We ran AM05 on SrRuSn₃ in I4mm and found that its volume is 25 Å³/atom.
We ran PET-MAD-S 1.6 (machine-learned potential) on CsNbF6 in R-3m and found that its volume is 19 Å³/atom. Measurements on CsNbF6 (R-3) find a volume of 18.22 Å³/atom (diffraction).
We ran r²SCAN on gamma-WO₃ (uniaxial strain ε = -1% along [100]) and found that its volume is 14 Å³/atom. When unstrained WO3 (P21/c) is measured, the volume is 13.22 Å³/atom (diffraction).
When Ag2P in Fm-3m is calculated with GGA-PBEsol, the volume is 18 Å³/atom.
When Ta₂WSi₂ in P4/mbm is calculated with DFT-LDA, the volume is 15 Å³/atom.
We ran OFR2 on Ag₂CuAl in P4/mmm and found that its volume is 15 Å³/atom.
We ran Tersoff (force field) on Ge₅Si₃ in Cm (+1% isotropic strain within the (010) plane) and found that its volume is 22 Å³/atom.
When Rb₃BrI₂ in P-3m1 is calculated with N12, the volume is 48 Å³/atom.
When SnPb₅S₆ in P-31m is calculated with optPBE-vdW, the volume is 27 Å³/atom.
When Ga₃AlN₃Sb in R3m is calculated with HISS, the volume is 15 Å³/atom.
We ran HSE on wurtz-stannite MnCu₂SiS₄ and found that its volume is 19 Å³/atom.
We ran r²SCAN+rVV10 on fluorite-type FeSi₂ (-0.5% isotropic strain within the (111) plane) and found that its volume is 13 Å³/atom. As measured, unstrained FeSi2 (P4/mmm) has a volume of 12.88 Å³/atom (diffraction).
We ran Stillinger-Weber (force field) on CdZn₄S₄Te in R3m and found that its volume is 23 Å³/atom.
We ran GGA-PBEsol on Ta₂NbAsP₂ in Amm2 (uniaxial strain ε = -1% along [001]) and found that its volume is 16 Å³/atom.
We ran Stillinger-Weber (force field) on CdS in R3m and found that its volume is 25 Å³/atom. When CdS (F-43m) is measured, the volume is 24.81 Å³/atom (diffraction).
When Zr₃S₄Te₂ in P-3m1 (+0.5% isotropic strain within the (0001) plane) is calculated with DFT-LDA, the volume is 24 Å³/atom.